Simulation summary

Pt$_3$Ni$_5$Si$_4$ (space group P3m1) | DFT (PBE) (remark: doubtful: it includes the strain energy of another functional's geometry) | formation energy: -0.47 eV per atom
TiGeSi (space group Fdd2), shear strain of +3.6% between the [100] and [001] directions | DFT-LDA | mean density of states in a window of roughly ±0.2 eV centred on E$_F$: 0.358 states/eV per atom | total energy per atom referenced to zero strain: 6.575 meV/atom | shear stress τ: 4.096 GPa
RbKS3 (space group Cmc21), +3% uniaxial strain along [001] | PET-OMat-S (machine-learned potential) | average volume per atom: 30.6 A^3/atom
monoclinic Nb$_6$C$_5$ (space group C2/m), -1.2% uniaxial strain parallel to [100] | DFT (PBEsol) | theoretical band gap: 0.00 eV; vs measured: unstrained Nb6C5 (phase not stated): band gap 0 eV (a metal, no gap)
HfSnO4 (space group Cmmm), -1% uniaxial strain along [001] | PET-OMat-S (machine-learned potential) | minimum optical phonon frequency ω$_{min}$ at the Γ point (imaginary modes negative): 59.50 cm-1
Hg2SSe (space group P-4m2), -0.5% biaxial strain in the (001) plane | revPBE (remark: doubtful: it includes the strain energy of another functional's geometry) | total energy per atom referenced to zero strain: 0.745 meV/atom
Cs$_3$PBr$_6$ (space group Fm$\bar{3}$m) | DFT (PBE) | hole effective mass (harmonic mean over directions): 0.806 m_e
Sn$_2$Pt$_2$S$_7$Se (space group Cm), -1% uniaxial strain parallel to [010] | PET-OMAD-S (machine-learned potential) | average volume per atom: 22.1 A^3/atom
NiCuAl$_2$ (space group P4/mmm), -1% (001) biaxial strain | DFT (PBE) | ε$_⊥$ (normal to the (001) plane): 1.384 %
RhPd$_2$Ni (space group Pmm2), at the lattice parameters of CoPd$_2$Ni | DFT (PBEsol) | theoretical band gap: 0.00 eV
ordered Cd$_{0.2}$Zn$_{0.8}$S (space group R3m), uniaxial [0001] strain of +2%, laterally clamped | DFT-LDA | electron effective mass m*: 0.15 m_e
MnPt (space group P4/mmm), +3% biaxial strain in the (001) plane | rSCAN | net magnetic moment μ: 0.00 μ_B/atom
WTi3Si4 (space group Pmm2), at 6 GPa | DFT-LDA | mean density of states in a window of roughly ±0.2 eV centred on E$_F$: 0.493 states/eV per atom
Cd$_2$Hg$_2$SeTe$_3$ (space group Cm) | DFT (PBEsol) | theoretical band gap: 0.00 eV
VB (space group Fm-3m) | DFT (PBEsol) | average volume per atom: 9.5 A^3/atom; vs measured: VB (Cmcm): volume 9.43 Å³/atom (diffraction)
zirconium (space group Fm$\bar{3}$m) | DFT-LDA | mean density of states in a window of roughly ±0.2 eV centred on E$_F$: 1.534 states/eV per atom | average Fermi velocity: 4.799 10⁵ m/s
chalcopyrite copper gallium diselenide | MACE-MPA-0+D3(BJ) (machine-learned potential) | average volume per atom: 21.8 A^3/atom; vs measured: volume 21.76 Å³/atom (293 K, diffraction)
Rb$_3$YF$_6$ (space group I4/mmm) | PBE+U | average volume per atom: 23.7 A^3/atom; vs measured: volume 20.16 Å³/atom (diffraction)
NbGeO$_4$ (space group Cmmm) | MACE-MPA-0 (machine-learned potential) | minimum optical phonon frequency ω$_{min}$ at the Γ point (imaginary modes negative): 120.0 cm-1
CdZn$_5$S$_6$ (space group Cm), +2.4% biaxial strain parallel to (100), zero out-of-plane strain | PET-OMat-S (machine-learned potential) | total energy per atom referenced to zero strain: 10.97 meV/atom | half-trace of the in-plane stress tensor (compression negative): 3.294 GPa
CdZn3Se3Te (space group Cm), -2.4% uniaxial strain along [010] | Stillinger-Weber (force field) | total energy per atom referenced to zero strain: 4.251 meV/atom | uniaxial stress (tension positive): -2.210 GPa
ordered Si$_{0.5}$Ge$_{0.5}$O$_2$ (space group P1), P1 atomic arrangement with 62% mixed pairs | HSE06@PBE | theoretical band gap: 6.16 eV
Ta6RhPt (space group P4/mmm), on the lattice of W6RhPt | DFT (r2SCAN) | nearest-neighbor distance averaged over all atoms: 2.790 Å | mean Ta-site bond distance (CN = 12): 2.801 Å
SnSi$_5$ (space group P3m1) | GFN1-xTB (tight binding) | isotropic shear modulus μ (Hill approximation): 36.26 GPa | aggregate Young's modulus Y (VRH): 93.88 GPa | C$_{11}$: 127.2 GPa | C$_{12}$: 50.32 GPa | C$_{13}$: 44.81 GPa | C$_{33}$: 152.9 GPa